First-principles data

Q: What does LDA give for trigonal MoSiC2 in P3m1, No. 156 (uniaxial [0001] strain of +1.5%)?
A: The volume is 11.3 Å³/atom.

Task: estimate the PET-OMat-S (machine-learned potential) result for WMo in Cmme.
Answer: volume 16.0 Å³/atom

Task: estimate the LDA result for Cu2SbBr in P3m1.
Answer: volume 22.6 Å³/atom

Q: What does PBE give for monoclinic tungsten diphosphide (at 1.5 GPa)?
A: The volume is 14.7 Å³/atom.
As measured, WP2 (C2/m) at ambient pressure has a volume of 14.60 Å³/atom (diffraction).

Q: What does PET-OMat-S (machine-learned potential) give for trigonal Sn7Zr10 in P-31m, No. 162?
A: The volume is 22.8 Å³/atom.

Q: What does Stillinger-Weber (force field) give for Cd2SSe in P3m1 (+2.25% biaxial strain in the (0001) plane)?
A: The volume is 27.1 Å³/atom.

Q: What does MACE-MPA-0 (machine-learned potential) give for gallium(III) arsenide (GaAs) (-1.5% biaxial strain parallel to (001))?
A: The volume is 23.3 Å³/atom.
Experimentally, unstrained GaAs (F-43m) has a volume of 22.59 Å³/atom (diffraction).

Task: estimate the PET-OMat-S (machine-learned potential) result for monoclinic Sn5Ge11 in Pm, No. 6.
Answer: volume 27.8 Å³/atom

Task: estimate the PBEsol result for monoclinic Ti3ZrHf2N6 in Cm, No. 8 (+1% biaxial strain parallel to (001)).
Answer: volume 10.7 Å³/atom

Q: What does LDA give for trigonal Zn8S3Se3Te2 in P3m1, No. 156?
A: The volume is 21.7 Å³/atom.

Task: estimate the PBEsol result for orthorhombic Cu3Al in Pmm2, No. 25.
Answer: volume 12.1 Å³/atom

Q: What does PBEsol give for orthorhombic silicon dioxide (SiO2) in Imma, No. 74?
A: The volume is 18.8 Å³/atom.
When SiO2 (P3221) is measured, the volume is 12.58 Å³/atom (298 K, diffraction).

Q: What does PBE give for cubic ZnTi3 in Pm-3m, No. 221?
A: The volume is 16.3 Å³/atom.

Q: What does BLYP give for PbCdSe2 in P4/mmm (at 1.5 GPa)?
A: The volume is 28.1 Å³/atom.

Task: estimate the GFN1-xTB (tight binding) result for hexagonal tungsten trisulphide (WS3) in P6/mmm, No. 191 (at 4 GPa).
Answer: volume 26.4 Å³/atom

Task: estimate the SevenNet-l3i5 (machine-learned potential) result for monoclinic Nb6C5 in C2/m, No. 12 (+2.4% biaxial strain parallel to (001)).
Answer: volume 12.8 Å³/atom
In experiments on unstrained Nb6C5 (C2/m), the volume is 12.00 Å³/atom (diffraction).

Task: estimate the PBEsol result for MgZnO2 in P-6m2.
Answer: volume 11.2 Å³/atom

Task: estimate the PBE result for TaNb2N3 in Amm2.
Answer: volume 10.7 Å³/atom

Task: estimate the r2SCAN+rVV10 result for tetragonal GeBi2S2Te2 in I-4m2, No. 119.
Answer: volume 29.4 Å³/atom

Q: What does LDA give for monoclinic HgCd2MgTe4 in Pm, No. 6?
A: The volume is 33.1 Å³/atom.

Q: What does PBEsol give for rhombohedral SnTi2MnO6 in R3, No. 146?
A: The volume is 11.3 Å³/atom.

Task: estimate the PBEsol result for tetragonal SnInCu6 in P4/mmm, No. 123.
Answer: volume 13.8 Å³/atom

Task: estimate the MACE-MPA-0 (machine-learned potential) result for B2NAs in R3m.
Answer: volume 10.0 Å³/atom

Q: What does SevenNet-0 (machine-learned potential) give for LaFe3B4O12 in R32 (remark: not the ground state)?
A: The volume is 10.6 Å³/atom.
In experiments on LaFe3B4O12 (R32), the volume is 10.09 Å³/atom (diffraction).

Task: estimate the PBE result for orthorhombic Hf2SrBaO6 in Cmmm, No. 65.
Answer: volume 14.5 Å³/atom

Task: estimate the PBEsol result for cubic Ni4YTb in F-43m, No. 216 (+1% biaxial strain parallel to (001)).
Answer: volume 14.7 Å³/atom

Q: What does PBEsol give for monoclinic LN (LiNbO3) in C2/m, No. 12 (uniaxial [100] strain of -0.8%)?
A: The volume is 11.8 Å³/atom.
Experiment gives unstrained LiNbO3 (R3c) a volume of 10.55 Å³/atom (diffraction).

Task: estimate the vdW-DF-C09 result for fluorite-type lead(II) fluoride.
Answer: volume 16.9 Å³/atom
In experiments on PbF2 (Fm-3m), the volume is 18.02 Å³/atom (diffraction).

Q: What does rVV10 give for trigonal Sn3SiC2 in P3m1, No. 156 (at 2 GPa)?
A: The volume is 19.0 Å³/atom.

Q: What does PBE give for trigonal Pb2GeSe3 in P-3m1, No. 164 (+0.5% biaxial strain parallel to (10-10))?
A: The volume is 27.9 Å³/atom.

Q: What does PBE+U give for monoclinic NiCo2P2O8 in P2_1/c, No. 14?
A: The volume is 11.3 Å³/atom.

Task: estimate the MACE-MPA-0 (machine-learned potential) result for aluminum nitride (AlN).
Answer: volume 10.7 Å³/atom
As measured, it has a volume of 10.43 Å³/atom (diffraction).